First-principles data

Q: What does BEEF-vdW give for CoGeO3 (space group #155) (spin-polarized, FM)?
A: The density of electronic states g(E) within roughly 0.4 eV on either side of the Fermi level is 0.393 states/eV per atom, the spin polarisation in the vicinity of the Fermi level is -71.76 % and the maximum local spin moment is 2.583 Bohr magnetons.
In the lab, CoGeO3 (C2/c) shows an ordered moment of 2.86 μB (single crystal, for Co, 3 K, single-crystal neutron diffraction).

Q: What does GGA-PBEsol give for InAlPAs (space group #25) (+1.5% strain applied along the [001] axis) (remark: doubtful)?
A: The mean electronic dielectric constant ε∞ is 10.75 and the orientationally averaged refractive index in the long-wavelength limit is 3.278.